Calculations on tetragonal Sc₂Ru (space group No. 139) with PBE yield a volume of 20.0 Å³ per atom.
With PBE, we obtain for tetragonal PrNi₂Si₂ (space group No. 139) a volume of 16.1 Å³ per atom. Experiment gives it a volume of 15.77 Å³/atom (diffraction).
Calculations on triclinic PbNb(BF₄)F₆ (space group No. 1) with r2SCAN+rVV10 yield a theoretical band gap E_g of 5.20 eV.
With r2SCAN, we obtain for hexagonal LiCo₆P₄ (space group No. 187) a ΔE_f of -0.56 eV per atom.
With HSE06, we obtain for BaSrZrSnO6 (space group F-43m) a theoretical band gap E_g of 6.02 eV.
With PBEsol+DMFT at 600 K with a fixed double counting, paramagnetic, we obtain for tetragonal Co₂Ni₂Zn (space group No. 139) (double counting: fixed, kelvin: 600) a paramagnetic DMFT band gap of 0.0 eV, a DMFT quasiparticle mass enhancement m*/m_b of 2.3, a DMFT-calculated electronic heat capacity coefficient per f.u. of 65.4 mJ/(mol K²), a maximum persistent local magnetic moment along one axis in the paramagnetic state (DMFT) of 0.9 Bohr magnetons and a largest DMFT instantaneous local moment m_inst along the spin quantisation axis of 1.65 Bohr magnetons.
Calculations on rhombohedral FeAl₃O₆ (space group No. 155) with r2SCAN+U yield a bulk modulus B of 245 GPa.
With PBE0, we obtain for Ba2Mg(CO3)2(C2O4) (space group P-1) a theoretical band gap E_g of 5.72 eV.
With r2SCAN, we obtain for rhombohedral Cs₂MgSn₃O₈ (space group No. 166) a bulk modulus B of 70 GPa.
Calculations on hexagonal YFeCo₃B (space group No. 191) with r2SCAN yield a magnetization of 0.00 T, a magnitude of the spin polarisation of the Fermi-level density of states of 0.0 % and a magnetic energy difference ΔE = E_other − E_FM (lowest-energy other order) of -8 meV per magnetic atom. In experiments on it, the saturation moment per atom is 0.717 μB.
Calculations on cubic Nb₃Ni₉Al₄ (space group No. 221) with PBE yield a shear modulus of 55.4 GPa and a Young's modulus of 150 GPa.
Calculations on elpasolite Rb₂NaCrF₆ with r2SCAN yield a D_calc of 4.05 g/cc, a ΔE vs. competing phases of -59 meV atom⁻¹ and a cohesive energy of 4.30 eV per atom.